Simulation summary

| Compound | Space group | Case | Theory | Remark | Result | observed |
|---|---|---|---|---|---|---|
| layered hexagonal AlN | P63/mmc | started as P63/mmc | PBE+D3(BJ) | - | orientationally averaged electronic relative permittivity ε_r,∞ 4.635 | AlN (P63mc): electronic permittivity 4.6 |
| Ga2AlPAs2 | Imm2, No. 44 | - | PBEsol | doubtful | orientationally averaged electronic relative permittivity ε_r,∞ 11.37; mean long-wavelength refractive index 3.372 | - |
| ZnBe3O4 | I-42m, No. 121 | - | PBE | - | orientationally averaged electronic relative permittivity ε_r,∞ 3.443; mean long-wavelength refractive index 1.855; Δn (n_e − n_o) -0.005 | - |
| Janus SnSSe | P3m1 | +2.4% biaxial strain in the (0001) plane | r²SCAN+D3(BJ) | doubtful | orientationally averaged electronic relative permittivity ε_r,∞ 9.594 | - |
| Rh2CdO4 | Fd-3m, No. 227 | - | PBE | doubtful | orientationally averaged electronic relative permittivity ε_r,∞ 9.664; mean long-wavelength refractive index 3.109 | - |
| Ti2AlCuO6 | R3, No. 146 | (0001)-plane biaxial strain: -1.5% | PBEsol | doubtful | orientationally averaged electronic relative permittivity ε_r,∞ 9.651; mean long-wavelength refractive index 3.107 | - |
| InYN2 | R-3m, No. 166 | at p = 4.5 GPa | PBE | - | orientationally averaged electronic relative permittivity ε_r,∞ 8.525 | - |
| Cd4S3Se | Pm, No. 6 | - | PBEsol | doubtful | orientationally averaged electronic relative permittivity ε_r,∞ 6.751; mean long-wavelength refractive index 2.598 | CdSe0.25S0.75 (alloy, P63mc): refractive index 2.32 (film, transmission) |
| layered LiCoO2 | R-3m | +4.5% uniaxial strain along [0001] | PBEsol | doubtful | orientationally averaged electronic relative permittivity ε_r,∞ 8.589; mean long-wavelength refractive index 2.931 | - |
| InAl2P2As | Imm2 | on the lattice of GaAl2P2As | PBEsol | doubtful | orientationally averaged electronic relative permittivity ε_r,∞ 9.412; mean long-wavelength refractive index 3.068 | - |
| SnSi4C5 | I-4m2, No. 119 | - | PBE | doubtful | orientationally averaged electronic relative permittivity ε_r,∞ 7.597; mean long-wavelength refractive index 2.756 | - |
| Cs4I3Br | Im-3m, No. 229 | - | PBE | - | orientationally averaged electronic relative permittivity ε_r,∞ 3.122; mean long-wavelength refractive index 1.767; Δn (n_e − n_o) 0.000 | - |
| cubic BaZrO3 | Pm-3m | +1% uniaxial strain along [111], other dimensions held | PBE | - | orientationally averaged electronic relative permittivity ε_r,∞ 4.880 | unstrained BaZrO3 (Pm-3m): electronic permittivity 4 |
| LiInSe2 (LISe) | P-4m2, No. 115 | - | PBEsol | doubtful | orientationally averaged electronic relative permittivity ε_r,∞ 6.287; mean long-wavelength refractive index 2.507 | LiInSe2 (Pna21): refractive index 2.2977 (single crystal, at 1000 nm, least principal value, as-grown crystal, n_X) |
| zinc-blende magnesium telluride | - | - | PBE+D3(BJ) | - | orientationally averaged electronic relative permittivity ε_r,∞ 5.565; mean long-wavelength refractive index 2.359; Δn (n_e − n_o) 0.000 | - |
| RbBr | Pm-3m | +2% biaxial strain in the (001) plane, other dimensions held | PBEsol+D3(BJ) | - | orientationally averaged electronic relative permittivity ε_r,∞ 3.050; mean long-wavelength refractive index 1.746; Δn (n_e − n_o) -0.003 | unstrained RbBr (phase not stated): electronic permittivity 2.34 (4 K); unstrained RbBr (rocksalt, Fm-3m): refractive index 1.55 (single crystal) |
| Tl3AsS3 | R3m, No. 160 | (11-20)-plane biaxial strain: -1% | PBEsol | doubtful | orientationally averaged electronic relative permittivity ε_r,∞ 11.68; mean long-wavelength refractive index 3.417 | - |
| GaInO3 | R3c, No. 161 | (0001)-plane biaxial strain: +3%, cell clamped out of plane | PBEsol | doubtful | orientationally averaged electronic relative permittivity ε_r,∞ 5.228; mean long-wavelength refractive index 2.286 | - |
| zinc-blende cadmium(II) sulfide | - | at p = 4 GPa | PBEsol | doubtful | orientationally averaged electronic relative permittivity ε_r,∞ 6.468; mean long-wavelength refractive index 2.543 | CdS (hawleyite, F-43m) at ambient pressure: refractive index 2.5 (at 589 nm); CdS (zincblende, F-43m) at ambient pressure: electronic permittivity 5.27 |
| Au3TaS2Te2 | Cmm2 | - | LDA | doubtful | orientationally averaged electronic relative permittivity ε_r,∞ 9.548; mean long-wavelength refractive index 3.090 | - |
| GaAlPAs | P3m1 | +1% biaxial strain in the (0001) plane, other dimensions held | PBEsol | doubtful | orientationally averaged electronic relative permittivity ε_r,∞ 10.64; mean long-wavelength refractive index 3.262 | - |
| alpha-PbO2-type tin(IV) oxide | Pbcn, No. 60 | - | LDA | doubtful | orientationally averaged electronic relative permittivity ε_r,∞ 4.888; mean long-wavelength refractive index 2.211 | SnO2 (P42/mnm): refractive index 2 (at 589 nm); SnO2 (rutile, P42/mnm): electronic permittivity 4 |
| In2AlScN4 | P2/m, No. 10 | - | PBE | doubtful | orientationally averaged electronic relative permittivity ε_r,∞ 8.895 | - |
| TiSiO4 (titanium orthosilicate) | Cmmm, No. 65 | - | PBEsol | doubtful | orientationally averaged electronic relative permittivity ε_r,∞ 5.740 | - |
| SnS2 (stannic sulfide) | Fd-3m, No. 227 | uniaxial [110] strain of +1% | PBEsol | doubtful | orientationally averaged electronic relative permittivity ε_r,∞ 7.299; mean long-wavelength refractive index 2.702 | unstrained SnS2 (P-3m1): electronic permittivity 5.7 (along c), refractive index 2.16 (along c) |
| MgCdZnTe3 | P3m1 | -0.5% biaxial strain in the (0001) plane | PBE | doubtful | orientationally averaged electronic relative permittivity ε_r,∞ 7.652; mean long-wavelength refractive index 2.766 | - |
| zinc-blende ZnS | F-43m, No. 216 | uniaxial [110] strain of -1.6% | RPBE | - | orientationally averaged electronic relative permittivity ε_r,∞ 5.764; mean long-wavelength refractive index 2.401 | unstrained ZnS (sphalerite, F-43m): refractive index 2.37 (at 589 nm, mineral); unstrained ZnS (zincblende, F-43m): electronic permittivity 5.07 |
| PtNa2H6 | Fm-3m, No. 225 | - | RPBE | - | orientationally averaged electronic relative permittivity ε_r,∞ 3.234; mean long-wavelength refractive index 1.798; Δn (n_e − n_o) 0.000 | - |
| GeSnO4 | Cmmm, No. 65 | - | PBEsol | doubtful | orientationally averaged electronic relative permittivity ε_r,∞ 4.648; mean long-wavelength refractive index 2.156 | - |
| rock-salt lead monotelluride | - | (110)-plane biaxial strain: -1.5%, cell clamped out of plane | PBE | doubtful | orientationally averaged electronic relative permittivity ε_r,∞ 28.31; mean long-wavelength refractive index 5.321 | unstrained PbTe (Fm-3m): electronic permittivity 32, refractive index 5.48 (at 18520 nm) |
| Mg3PAs | Pmm2, No. 25 | - | PBEsol | doubtful | orientationally averaged electronic relative permittivity ε_r,∞ 8.044 | - |
| SrMgH4 | Cmc21 | - | r²SCAN+D4 | - | orientationally averaged electronic relative permittivity ε_r,∞ 3.783; mean long-wavelength refractive index 1.945 | - |